With PBE, we obtain for Ruddlesden-Popper Ba2ZrO4 [I4/mmm, no. 139] a volume of 17 Å³ per atom. Experiment gives it a volume of 17.16 Å³/atom (diffraction).
With PBE, we obtain for chalcopyrite copper indium diselenide [I-42d, no. 122] (ε_[001] = +1%, uniaxial) (remark: doubtful) a mean transverse strain of -0.388 %.
Calculations on MgNi3O4 (magnesium nickel oxide) [R-3m, no. 166] (under biaxial strain of +1.2% in the (11-20) plane) with rigid-ion Morse (force field) yield a volume of 9 Å³ per atom.
Calculations on ZrSSe [P63mc, no. 186] (in the MoSSe lattice) with LDA+SOC yield a density of states within about 0.2 eV of the Fermi level of 0.808 states/eV per atom.